Calculated properties

SrMnSbF [#129]
functional: GGA-PBEsol
volume: 20.7 Å³/atom

Ga4Se3S [P3m1], -1% biaxial strain in the (0001) plane
functional: PBE+D3(BJ)
volume: 23.5 Å³/atom

Mo2TiN3 [#164], at a pressure of 1.5 GPa
functional: GGA-PBEsol
volume: 9.6 Å³/atom

Ni3Cu3Sn2 [#6], -3% strain applied along the [001] axis
functional: GGA-PBE
volume: 13.6 Å³/atom

lithium bismuthate [#148]
functional: MACE-MPA-0 (machine-learned potential)
volume: 13.0 Å³/atom

anhydrous lithium hydroxide [#129], (001) in-plane biaxial strain of +2%
functional: PET-OMat-S+D3(BJ) (machine-learned potential)
volume: 8.5 Å³/atom
measured: unstrained LiOH (P4/nmm): volume 9.08 Å³/atom (diffraction)

alpha-trisilicon tetranitride, (0001) in-plane biaxial strain of +0.5%
functional: PET-MAD-S 1.6 (machine-learned potential)
volume: 10.5 Å³/atom
measured: unstrained Si3N4 (P31c): volume 10.49 Å³/atom (diffraction)

C11b Cr2Al, +1% strain applied along the [110] axis
functional: GGA-PBEsol
volume: 12.3 Å³/atom

Ag2CuAl [#8], ordered Cm structure with 100% unlike-atom pairs
functional: r²SCAN
volume: 15.1 Å³/atom

MgCdZn4S6 [#160]
functional: PET-OMat-S (machine-learned potential)
volume: 21.6 Å³/atom

KIrMnAs2 [#119]
functional: GGA-PBEsol
volume: 20.5 Å³/atom

InSc3O6 [Pm]
functional: r²SCAN
volume: 12.6 Å³/atom

MoCr2Si6 [#21], (010) in-plane biaxial strain of +1%
functional: MACE-MPA-0+D3(BJ) (machine-learned potential)
volume: 12.4 Å³/atom

LuAgV4O12 [#2], (001) in-plane biaxial strain of -0.5%
functional: MACE-MPA-0 (machine-learned potential)
volume: 15.7 Å³/atom

MnFe2Pt4Ni5 [P4mm], +1.5% uniaxial strain along [001]
functional: GGA-PBEsol
volume: 12.5 Å³/atom

Zn2SeS [#115], (001) in-plane biaxial strain of +1%
functional: CHGNet 0.3.0 (machine-learned potential)
volume: 22.0 Å³/atom

LiBSe2 [P3m1], -1.5% biaxial strain in the (0001) plane
functional: MACE-MPA-0 (machine-learned potential)
volume: 18.4 Å³/atom

CaSrSn2O6 [#123], at a pressure of 1.5 GPa
functional: GGA-PBEsol
volume: 13.1 Å³/atom

Ge5Si [#156], at a pressure of 0.5 GPa
functional: GGA-PBE
volume: 23.2 Å³/atom

RuIrGeSi [#4]
functional: BLYP
volume: 16.0 Å³/atom

nickel [#225]
functional: optB86b-vdW
volume: 10.6 Å³/atom
measured: volume 10.94 Å³/atom (diffraction)

SiGe7 [#156], -3% strain applied along the [0001] axis
functional: LDA
volume: 21.4 Å³/atom

BAs [P63/mmc], +3% biaxial strain in the (0001) plane
functional: r²SCAN+rVV10
volume: 19.6 Å³/atom
measured: unstrained BAs (F-43m): volume 13.63 Å³/atom (diffraction)

CoPdTe4 [#10], (001) in-plane biaxial strain of -2.4%
functional: PET-OMat-S (machine-learned potential)
volume: 23.6 Å³/atom

rock salt SmO
functional: GGA-PBE
volume: 16.0 Å³/atom
measured: volume 15.52 Å³/atom (diffraction)

SrAl2Si2 [#164], at a pressure of 6 GPa
functional: PBE+D3
volume: 20.4 Å³/atom

titanium(IV) oxide-II [#60], -1% strain applied along the [001] axis
functional: rigid-ion Morse (force field)
volume: 10.4 Å³/atom
measured: unstrained TiO2 (P42/mnm): volume 10.40 Å³/atom (diffraction)

In4As3P [#215]
functional: r²SCAN
volume: 27.6 Å³/atom

HfTaSe4 [#12], (001) in-plane biaxial strain of -2%
functional: PBE+D3(BJ)
volume: 21.8 Å³/atom

marcasite-type FeP2 [Pnnm]
functional: GGA-PBEsol
volume: 12.3 Å³/atom

ScInGaN3 [#15]
functional: r²SCAN
volume: 11.2 Å³/atom

BaAl2HfO6 [#123]
functional: SevenNet-l3i5 (machine-learned potential)
volume: 10.6 Å³/atom